{"formula": "Al3As2P", "sg": "P3m1", "case": "point defect Ge_{P}, 1 in 4", "xc": "PBEsol0", "calculated largest spacing between adjacent energy levels near the Fermi level [eV]": 1.559, "calculated energy separation between the highest filled and lowest empty states [eV]": 0.000}
{"formula": "GeMgN2", "sg": "R-3m", "experimental value": "GeMgN2 (Pna21): band gap = 4.28 eV (film, optical transmittance)", "xc": "HSEsol", "calculated largest spacing between adjacent energy levels near the Fermi level [eV]": 3.698, "calculated energy separation between the highest filled and lowest empty states [eV]": 3.698}
{"formula": "Al4As5Ga", "sg": "Imm2", "case": "neutral point defect V_{As} (next to 3 Al and 1 Ga), 30-atom cell", "xc": "DFT (LDA)", "calculated largest spacing between adjacent energy levels near the Fermi level [eV]": 0.429, "calculated energy separation between the highest filled and lowest empty states [eV]": 0.000}
{"formula": "BiGeSb3Te7", "sg": "P3m1", "case": "neutral point defect V_{Te} (site 3 of 7), 36-atom cell", "xc": "HSE06@PBE", "calculated largest spacing between adjacent energy levels near the Fermi level [eV]": 0.220, "calculated energy separation between the highest filled and lowest empty states [eV]": 0.220}